DFT results

Calculations on the (001) SiGe surface (C2/c) (5.6 Å film, hydrogen-capped) with DFT-LDA yield an E_vac − E_CBM of 3.26 eV. With DFT (PBEsol), we obtain for B2PN (P-4m2) an alloy formation enthalpy from the F-43m parent compounds BN and BP of 532.0 meV per atom. Calculations on Sr4Ca4SnGe3 (Pm) with RPBE+D3 (remark: doubtful: it includes the strain energy of another functional's geometry) yield an alloy formation enthalpy from the Pnma parent compounds SrCaSn and SrCaGe of 5.289 meV per atom. Calculations on manganese disulfide (Pa-3) with DFT (PBE) (remark: doubtful) yield a density of electronic states g(E) within roughly 0.4 eV on either side of the Fermi level of 0.524 states/eV per atom. With DFT (PBE), we obtain for hafnium titanate (Pnc2) a total (electronic + ionic) dielectric constant of 34.1. Experimentally, HfTiO4 (alloy, Pbcn) has a static permittivity of 33 (293 K, dielectric measurement at 1 kHz). Calculations on substitutional lead on the molybdenum site (Pb_{Mo}) (site 1 of 2) in TaNbMo2P4 (Amm2) (1 in 6) with r2SCAN meta-GGA yield a lattice constant a of 3.337 Å, a lattice parameter b of 6.566 Å, a unit-cell parameter c of 11.58 Å, an average bond length at the dopant site (6 nearest neighbors) of 2.698 Å and a per-atom volume change ΔV/V_0 of 4.682 %. With HSE06@PBE, we obtain for the (11-20) BaSrNF surface (R3m) (7.7 Å film) an ionisation energy of 2.83 eV. Calculations on In2Ga2AlP5 (Cm) with DFT (PBEsol) yield a mean P–neighbor distance (4 nearest neighbors) of 2.434 Å. With DFT-LDA, we obtain for the (11-20) InGaNAs surface (P3m1) (5.3 Å film) a mean NN distance of 2.129 Å, a separation of the film's two opposite outermost atomic planes of 4.629 Å and a closest atom–atom distance of 1.872 Å. With MS2, we obtain for MnNiTi2O6 (R3) (remark: not the ground state) a calculated energy gap between occupied and unoccupied states of 1.069 eV. With optB88-vdW, we obtain for the (100) WAl2 surface (Cmmm) (3.7 Å film) an electron work function of 4.27 eV. Calculations on the (010) Nb3CN2 surface (Amm2) (13.7 Å film) with DFT (PBEsol) yield an electron work function of 4.18 eV. Calculations on a neutral bismuth vacancy defect (v_{Bi}) (site 3 of 8) in Bi4Se3Te3 (Pm) (40-atom cell, from the pure elements) with PBE+D3(BJ) yield an E_f of 2.70 eV. With DFT (PBEsol), we obtain for a sheet of InGa2Te3 an ionisation energy of 5.39 eV. With r2SCAN meta-GGA, we obtain for the (010) surface of MgCuAl2 (Cmcm) (13.8 Å film) (remark: doubtful) a density of electronic states g(E) within roughly 0.2 eV on either side of the Fermi level of 0.344 states/eV per atom. Calculations on substitutional boron on the silicon site (B_{Si}) (site 2 of 3) in wollastonite (calcium metasilicate) (P-1) (1 in 6) with HSE06@PBE yield a calculated largest energy gap near the Fermi level of 4.449 eV, a calculated energy gap between occupied and unoccupied states of 2.213 eV, a net μ_spin per cell of 1 Bohr magnetons and a largest atomic spin magnetic moment of 0.303 Bohr magnetons. Calculations on P substituting for Se in LaCuOSe (P4/nmm) (1 in 8) with AM05 (remark: doubtful: it includes the strain energy of another functional's geometry) yield a substitution energy of 0.96 eV. With r2SCAN meta-GGA, we obtain for W4NbMoC6 (Cm) a mean Mo–neighbor distance (6 nearest neighbors) of 2.213 Å and a mean Nb–neighbor distance (6 nearest neighbors) of 2.244 Å. With r2SCAN+D4, we obtain for CuGaAl (F-43m) a density of electronic states g(E) within roughly 0.4 eV on either side of the Fermi level of 0.262 states/eV per atom. Calculations on RuCu3Al8 (C222) with DFT (PBEsol) yield a density of electronic states g(E) within roughly 0.4 eV on either side of the Fermi level of 0.393 states/eV per atom. With PW91, we obtain for Ni3Cu2Ag3Sn4 (P2/m) (remark: doubtful: it includes the strain energy of another functional's geometry) an E_f of 0.00 eV atom⁻¹. With optB88-vdW, we obtain for a neutral copper vacancy defect (v_{Cu}) in IrCuAl2 (Pmmm) (under -3% of biaxial strain in the (100) plane, 32-atom cell) a density of electronic states g(E) within roughly 0.4 eV on either side of the Fermi level of 0.336 states/eV per atom. Calculations on the (101) LaRu2P2 surface (I4/mmm) (7.6 Å film) with DFT (PBE) yield a density of electronic states g(E) within roughly 0.2 eV on either side of the Fermi level of 0.813 states/eV per atom. Calculations on the (001) Fe2CoPd surface (Cmcm) (8.1 Å film) with DFT (PBEsol) yield a density of electronic states g(E) within roughly 0.2 eV on either side of the Fermi level of 0.869 states/eV per atom, a spin polarization P close to the Fermi level of -62.29 % and a largest atomic spin magnetic moment of 3.002 Bohr magnetons. Calculations on the (11-20) surface of RbBa2PCl2 (P-6m2) (4.5 Å film) with DFT (PBE) yield an ionisation energy of 3.02 eV. Calculations on the (311) rhodium surface (Fm-3m) (11.4 Å film) with DFT (PBE) (remark: doubtful: it includes the strain energy of another functional's geometry) yield a γ_surf of 2.41 J/m². Calculations on a sheet of MoSeTe (R3m) (2 layers) with PBE+D3(BJ) yield a calculated smallest direct gap of 0.917 eV. With r2SCAN meta-GGA, we obtain for a neutral barium vacancy defect (v_{Ba}) in Ba2ZrTiO6 (Fm-3m) (40-atom cell) an average nearest-neighbor outward relaxation at the defect site of 0.072 Å and a maximum atomic displacement in the host lattice of 0.074 Å. With DFT-LDA, we obtain for substitutional gold on the nickel site (Au_{Ni}) in tetragonal nickel chromite (1 in 4) (remark: doubtful: it includes the strain energy of another functional's geometry) a substitution energy of 2.30 eV. Calculations on neutral antisite carbon on the silicon sublattice (C_{Si}) (site 2 of 3) in Sn2Si3C5 (R3m) (30-atom cell) with DFT (PBEsol) yield an average nearest-neighbor outward relaxation at the defect site of -0.222 Å and a maximum atomic displacement in the host lattice of 0.262 Å. With DFT-LDA, we obtain for Sn2Si3Ge5 (C2) a calculated largest energy gap near the Fermi level of 0.398 eV and a calculated energy gap between occupied and unoccupied states of 0.398 eV. Calculations on CaPbTi2O6 (P4/mmm) with DFT (PBE) yield a lattice constant a of 3.922 Å, a unit-cell parameter c of 7.857 Å, a calculated density of 6.030 g cm⁻³, a mean NN distance of 2.110 Å and a mean Ca–neighbor distance (12 nearest neighbors) of 2.733 Å.